Computed values

Compound, Symmetry, System, experiment, Method, Remark, Result
Sb₂Se₂Te, R3̄m, -, a = 4.115 Å (tetradymite type), r2SCAN+rVV10, -, lattice constant a 4.118 Å; lattice parameter c 29.49 Å
Ga₅N₂PAs₂, R3m, -, -, vdW-DF2, -, computed band-gap energy 0.00 eV
ordered In₀.₂₅Ga₀.₇₅As₀.₅Sb₀.₅, Pmm2, -, -, DFT (r2SCAN), -, D(E) averaged from about 0.4 eV below to about 0.4 eV above EF 0.031 states/eV per atom
HgSnAs2, I-42d, "neutral He interstitial, 32-atom cell, from the pure elements", -, PET-MAD-S 1.6 (machine-learned potential), -, formation enthalpy 0.64 eV
ScNi8Au3, R3m, "neutral Au vacancy (next to 1 Au, 12 Ni and 3 Sc), 36-atom cell, from the pure elements", -, PET-OMat-S (machine-learned potential), -, formation enthalpy 2.09 eV
yttrium nickel silicide Y₂NiSi₂, C2/m, -, -, hybrid DFT (HSE06), doubtful: it includes the strain energy of another functional's geometry, ΔEf -0.90 eV/atom
Pd-Ag-Zn compound Pd₃AgZn, C2/m, "neutral silver vacancy, supercell of 30 atoms", -, DFT (r2SCAN), -, mean outward relaxation of the nearest neighbours around the defect -0.037 Å; displacement d_max of the most displaced host atom 0.122 Å
Y-Ag-Zn compound Y₄Ag₃Zn, P4/mmm, "tin-for-zinc substitution, substituted fraction x = 1/4", -, HSE12s, -, D(E) averaged from about 0.4 eV below to about 0.4 eV above EF 0.621 states/eV per atom
A15 trimolybdenum silicide, Pm3̄n, -, -, HSE12, -, D(E) averaged from about 0.4 eV below to about 0.4 eV above EF 0.353 states/eV per atom
Ru2Co3Ni, P3m1, "(11-20) surface, 3.9 Å film", -, hybrid DFT (HSE06), doubtful, work function φ 4.20 eV
silver tetraiodomercurate(101) surface, I4̄2m, 5.7 Å slab, -, GAM, doubtful: it includes the strain energy of another functional's geometry, surface energy γ 0.09 J/m²
Nb-Ni compound NbNi₂, P6₃/mmc, "neutral nickel vacancy (site 2 of 2), 36-atom simulation cell, Ni-rich chemical potentials", -, DFT (PBEsol), -, formation enthalpy 2.17 eV
Ca-Ag-Ga compound Ca₆AgGa₅, Cmmm, -, -, DFT (r2SCAN), -, mean atomic volume 24.4 Å³ per atom
scheelite-type BaMoO4, I41/a, "Na substituting for Ba, 1 in 4", "BaMoO4 (I41/a): optical gap 4.43 eV (at an unstated temperature, by optical absorption, on a single crystal)", DFT (r2SCAN), -, computed largest spacing between adjacent energy levels near the Fermi level 4.328 eV; computed ε(lowest unoccupied) − ε(highest occupied) 0.000 eV
Sn₂InSbTe₅, P2₁, "2D sheet, 2-layer slab", -, r2SCAN+rVV10, -, energy of cleavage 0.60 J/m²
Co-Ni-Zn compound CoNi₂Zn, P4/mmm, "(110) slab, 5.3 Å slab", -, DFT (r2SCAN), -, total magnetic moment per atom 0.77 μB/atom
Au5Cu, -, "(010) film, about 8 Å thick ({11-20} on the underlying hexagonal axes), with Pd for the outermost Au", -, vdW-DF-cx, -, D(E) averaged from about 0.2 eV below to about 0.2 eV above EF 0.416 states/eV per atom
Ti₆Ge₂Si, P31m, "arsenic-for-silicon substitution, substituted fraction x = 1/6", -, DFT (PBEsol), -, D(E) averaged from about 0.4 eV below to about 0.4 eV above EF 0.679 states/eV per atom
La₂Cd₂PSbO₂, P4mm, -, -, DFT (r2SCAN), -, lattice constant a 4.264 Å; lattice parameter c 9.471 Å
KScSeTe(112̄0) surface, R3m, 8.2 Å slab, -, HSE03, -, computed smallest valence-to-conduction band gap at the same k-point 2.194 eV
Ag-Al-Sn compound Ag₁₂AlSn₃, P4/mmm, -, -, DFT (LDA), doubtful, D(E) averaged from about 0.4 eV below to about 0.4 eV above EF 0.282 states/eV per atom
Ta-Co compound Ta₂Co, I4/mcm, "arsenic-for-cobalt substitution, substituted fraction x = 1/8", -, PET-OMat-S (machine-learned potential), -, substitution energy E_sub -0.64 eV
indium hafnium oxide In₄Hf₃O₁₂, P1, -, -, hybrid DFT (HSE06), -, photon energy at which the absorption coefficient reaches 10 μm⁻¹ 5.367 eV; R(589 nm) 11.32 %; refractive index at a wavelength of 589 nm 2.014; 589 nm extinction coefficient 0.000; refractive index at a wavelength of 193 nm 2.527; 193 nm extinction coefficient 0.486
cobalt chromium selenide CoCr₂Se₄, C2/m, "(001) slab, 5.4 Å slab", -, PBEsol+DMFT, "doubtful: the cells may differ in a second way, such as a distortion that only some of them made, so their differences needn't come from the stated change", largest persistent d-electron local moment in the paramagnet 0.985 μB; instantaneous d-shell moment (maximum over sites) 2.049 μB
Pt-Ni compound PtNi₃, I4/mmm, "neutral platinum vacancy, supercell of 32 atoms", -, DFT (PBEsol), -, D(E) averaged from about 0.4 eV below to about 0.4 eV above EF 1.492 states/eV per atom; spin polarization around the Fermi energy -54.79 %; total spin moment ms of the cell 19.06 μB; highest spin magnetic moment among all atomic sites 0.767 μB
Al6N2P3As, Cm, "neutral Li interstitial, 36-atom cell, from the pure elements", -, DFT (r2SCAN), -, formation enthalpy 0.65 eV
Ti₃SiO₈, Pm, "vanadium-for-titanium substitution (site 3 of 3), substituted fraction x = 1/6", -, DFT (r2SCAN), -, computed ε(lowest unoccupied) − ε(highest occupied) 0.978 eV
In7GaSe5S3, -, sheet, -, hybrid DFT (HSE06), -, computed largest spacing between adjacent energy levels near the Fermi level 2.347 eV; computed ε(lowest unoccupied) − ε(highest occupied) 2.347 eV
lanthanum bismuth oxide La₃BiO₆, R3̄, "phosphorus-for-oxygen substitution (site 2 of 2), substituted fraction x = 1/24", -, DFT (r2SCAN), -, substitution energy E_sub 4.94 eV
Ba-Sr-Ca compound Ba₃Sr₂Ca, Cmmm, "(100) slab, 13.3 Å slab", -, DFT (PBEsol), -, work function φ 2.48 eV
Cd3Hg5Te8, Cm, "Bi substituting for Te (site 6 of 8), 1 in 16", -, r2SCAN+D3(BJ)-ATM, -, substitution energy E_sub 1.41 eV
Pt-Au-Sn compound Pt₆AuSn, P4/mmm, "neutral gold-on-tin antisite, supercell of 32 atoms", -, DFT (PBEsol), -, D(E) averaged from about 0.4 eV below to about 0.4 eV above EF 0.904 states/eV per atom